First-principles data

[DFT-HSE06] luzonite-type InGa3P4 (No. 215), O dopant on a P site: transition level above valence band (+1/-1) = 1.19 eV, transition level below conduction band (+1/-1) = 0.86 eV
[DFT-r2SCAN] Ba2SrMoO6 (No. 12), (11-1) surface, O termination above SrMoO2, from the bulk band edges: ionization potential = 5.5 eV
[DFT-r2SCAN] AlB2-type TaB2 (P6/mmm), dilute Zr solute on Ta's site: heat of solution at saturation = -0.24 eV, change of volume = 2.9 Å³ per solute atom, strongest binding with a neighbouring vacancy = -0.18 eV
[DD-RSH-CAM] KNaTe (No. 62), Nd dopant on a Na site (remark: further charges may be stable; 4f levels left out): transition level above valence band (+2/+1) = 2.57 eV, transition level below conduction band (+2/+1) = 1.23 eV, transition level above valence band (+1/0) = 3.40 eV, transition level below conduction band (+1/0) = 0.40 eV
[DFT-r2SCAN] SrRuO3 (SRO) (No. 62), dilute solid solution of lanthanum (remark: it replaces Sr): heat of solution at saturation = 0.08 eV, change of volume = 1.8 Å³ per solute atom
[DFT-r2SCAN] La5Cu5O13 (No. 83), (110) surface, half a layer of LaCuO termination above O: work function = 4.2 eV
[DFT-r2SCAN] LaCuOSe (lanthanum copper oxyselenide) (No. 129), neutral vacancy on the La sublattice, La-rich conditions: unrelaxed formation energy = 10.56 eV
[DFT-r2SCAN] Y11In6Ge4 (No. 139), (001) surface, half a layer of Ge termination above 4 Y: outer atoms move out from slab middle (Ge) = -0.23 Å
[DFT-r2SCAN] Ce0.5La0.5Fe2P2 (No. 139), substitutionally disordered alloy: mean sizes of spin moments in atomic spheres (Ce) = 0.99 μB, mean sizes of spin moments in atomic spheres (Fe) = 2.33 μB
[r2SCAN+rVV10] rock-salt BaTe (Fm-3m): volume = 43 Å³ per atom [measured: volume 42.62 Å³/atom (diffraction)]
[DFT-r2SCAN] cubic Laves phase UMn2, (100) surface, half a layer of Mn termination above U: surface energy = 1.8 J/m²
[DFT-HSE06] BaBiO2Cl (No. 63), (010) surface, Cl termination above Ba, from the bulk band edges: electron affinity = 2.2 eV